N2 Sc2 Ti1 (space group Immm), on the lattice of Sc2ZrN2 by r2SCAN+rVV10 => density of states N(E) averaged over approximately E<sub>F</sub> ± 0.2 eV 0.607 states/eV per atom
quartz (SiO<sub>2</sub>) (space group P3<sub>2</sub>21), at 1.5 GPa by DFT (PBEsol) => atomic volume 12 Å³ per atom [measured: SiO2 (P3221) at ambient pressure: volume 12.56 Å³/atom (298 K, diffraction)]
ordered Mg<sub>0.875</sub>Cd<sub>0.125</sub>O (space group R-3m) by DFT (r2SCAN) => lowest Γ-point phonon frequency excluding acoustic modes (imaginary reported as negative) 76.37 cm-1, directionally averaged lattice thermal conductivity κ<sub>L</sub> at 300 K 16.33 W m-1 K-1, phonon thermal conductivity κ<sub>ph</sub> in the plane normal to c at 300 K 19.98 W m-1 K-1, lattice thermal conductivity parallel to c (300 K) 9.027 W m-1 K-1, isotopically pure lattice thermal conductivity κ<sub>pure</sub> at 300 K, averaged over x, y and z 17.41 W m-1 K-1
rocksalt AlN, +1.6% uniaxial strain along [111] by DFT (r2SCAN) => computed minimum direct band gap 6.312 eV [measured: AlN (F-43m): smallest direct gap 5.93 eV (film, spectroscopic ellipsometry)]
Ag1 Cu1 (space group Fd-3m), on the lattice of PdAg by WC (remark: doubtful) => density of states N(E) averaged over approximately E<sub>F</sub> ± 0.2 eV 0.333 states/eV per atom
orthorhombic RuB<sub>2</sub>, +1.5% shear strain between [001] and [100] by hybrid DFT (HSE06) (remark: without LO-TO splitting) => highest phonon wavenumber at q = 0 (without LO–TO splitting) 855 cm-1
Al1 Lu1 Nb2 O8 (space group Cm) by TASK => electron band mass 1.28 m_e
wolframite InTaO<sub>4</sub> (space group P2/c), +1% uniaxial strain along [010], other dimensions held by hybrid DFT (HSE06) => computed minimum direct band gap 5.492 eV
C3 Ta1 Ti1 W1 (space group P3m1) by N12 => E<sub>form</sub> -0.5 eV per atom
rocksalt InSe (space group Fm-3m), +3% uniaxial strain along [001] by DFT (LDA) => lowest Γ-point phonon frequency excluding acoustic modes (imaginary reported as negative) 58.58 cm-1
Hg1 Sn1 (space group Pm-3m) by DFT (r2SCAN) => theoretical density 10.28 g cm⁻³, cell parameter a 3.722 Å, average of the 8 shortest interatomic distances from the Hg site 3.224 Å
full-Heusler Ba<sub>2</sub>AuSb by PET-OMAD-S (machine-learned potential) => longitudinal wave velocity of the polycrystalline aggregate 2.805 km s⁻¹, v<sub>t</sub> (polycrystal) 1.526 km s⁻¹, Debye temperature Θ<sub>D</sub> from the average sound velocity 157.1 K
Hg1 Ni1 Si2 Y1 (space group I-4m2) by DFT (PBEsol) => E<sub>form</sub> -0.5 eV per atom
C1 Ge2 Si4 Sn1 (space group Pm), -1% biaxial strain in the (001) plane by DFT (LDA) => atomic volume 18 Å³ per atom
Zn2SiO4 (space group Cmmm) by SevenNet-0 (machine-learned potential) => lowest Γ-point phonon frequency excluding acoustic modes (imaginary reported as negative) 80.84 cm-1
Cl1 F2 K3 (space group Immm) by DFT (PBEsol) => orientationally averaged electronic relative permittivity ε<sub>r</sub>,∞ 2.142, directionally averaged long-wavelength refractive index 1.464